Computed values

[PET-OMat-S (machine-learned potential)] La2CoMnO6 (P21/c), (010) surface, 10.8 Å film: surface energy = 1.00 J/m²
[HSE06] rhombohedral NiFe3Ta2 (R-3m), Mo at the Ta position (Mo_Ta), substitution level 1/8: average DOS within approximately ±0.4 eV of the Fermi level = 0.445 states/eV per atom, spin polarization ratio near the Fermi energy = 27.73 %, total spin moment per cell = 46.59 Bohr magnetons, highest spin moment of any atom = 3.378 Bohr magnetons
[PBEsol] GdAlO3 (Imma), neutral Gd vacancy, 40-atom cell, from the pure elements: formation energy E_f = 12.44 eV
[MACE-MPA-0 (machine-learned potential)] tetragonal Cu4MgP2(001) (P4_2/mnm), 3.7 Å thick film: surface energy = 0.70 J/m²
[HSE06+D3(BJ)] monoclinic TiHf3S5Se3 (Cm), 2D form, 2-layer: calculated band-gap energy = 1.18 eV
[LDA] monoclinic CdCaI4 (C2/m): calculated direct gap E_g,dir = 2.140 eV
[HISS] In5AgMg4, (110) slab, thickness ~9 Å, Ga replacing the outermost In atoms: calculated band-gap energy = 0.00 eV
[r²SCAN+D3(BJ)] Sb2S2Te (R3m), Bi substituting for Sb (next to 3 S and 3 Te), 1 in 14 (remark: doubtful: the cells may differ in a second way, such as a distortion that only some of them made, so their differences needn't come from the stated change): lattice parameter a = 4.118 Å, cell parameter along the c axis = 28.75 Å, average distance from the dopant site to its 6 nearest neighbors = 2.977 Å, relative change in volume per atom = 5.154 %
[r2SCAN] trigonal Al2GaN3(10-10) (P31m), 9.4 Å thick film: average nearest-neighbor distance ⟨d_NN⟩ = 1.853 Å, film thickness (nucleus to nucleus) = 7.807 Å, minimum interatomic distance = 1.786 Å
[GLLB-SC] monoclinic HfSe2 (C2/m): directionally averaged hole effective mass (harmonic mean) = 0.311 mₑ
[HSE06] GaZn2Ag8, (001) slab, thickness ≈ 12 Å, indices referred to the ordered cell: average DOS within approximately ±0.2 eV of the Fermi level = 0.304 states/eV per atom
[PBEsol] CaLaPdAu (F-43m), (110) surface, 10.2 Å film: electron work function = 2.78 eV
[HSEsol] rhombohedral LaH2I (R-3m), 2D form, 1-layer: electron affinity χ = 3.54 eV
[PBEsol] orthorhombic ScOF (Fddd), Ti at the Sc position (Ti_Sc), substitution level 1/8: substitutional energy = 2.43 eV
[r2SCAN] orthorhombic Co2Mo(001) (Cmcm), 8.2 Å thick film (remark: doubtful): electron work function = 4.72 eV
[PBEsol+DMFT] half-Heusler RhMnSb, In at the Sb position (In_Sb), substitution level 1/8: long-time d-shell moment in the paramagnet (maximum over sites) = 3.947 Bohr magnetons, largest instantaneous d-shell magnetic moment = 4.047 Bohr magnetons
[mTASK] trigonal TeP2O6F2 (P-3), 2D form, 2-layer: IP = 7.10 eV
[r²SCAN+SOC] tetragonal Pd6ScLa (P4/mmm): average DOS within approximately ±0.4 eV of the Fermi level = 0.418 states/eV per atom
[HSE06] monoclinic Zn3ScMg (P2_1/m): average DOS within approximately ±0.4 eV of the Fermi level = 0.379 states/eV per atom
[LDA] trigonal ordered Sn0.375Ge0.25Si0.375 (P3m1), neutral antisite Si on the Sn sublattice (Si_Sn) (site 2 of 3), 32-atom cell, chemical potentials of the pure elements (remark: doubtful: it includes the strain energy of another functional's geometry): formation energy E_f = 0.01 eV
[HSE06] Ba2ZrTiO6 (Fm-3m): calculated widest DOS gap near the Fermi level E_F = 3.856 eV, calculated ε(lowest unoccupied) − ε(highest occupied) = 3.856 eV; vs lab value: Ba2ZrTiO6 (alloy, Pm-3m): band gap = 3.3 eV (diffuse reflectance)
[HSE06] rhombohedral Cu2NiSr (R3m), neutral C interstitial defect (C_i), 32-atom cell, chemical potentials of the pure elements (remark: doubtful: it includes the strain energy of another functional's geometry): formation energy E_f = 1.97 eV
[r²SCAN+SOC] Ca3Au4Zn7 (P-1): average DOS within approximately ±0.4 eV of the Fermi level = 0.378 states/eV per atom
[HSE06] triclinic Bi5InMg6 (P-1): average DOS within approximately ±0.4 eV of the Fermi level = 0.303 states/eV per atom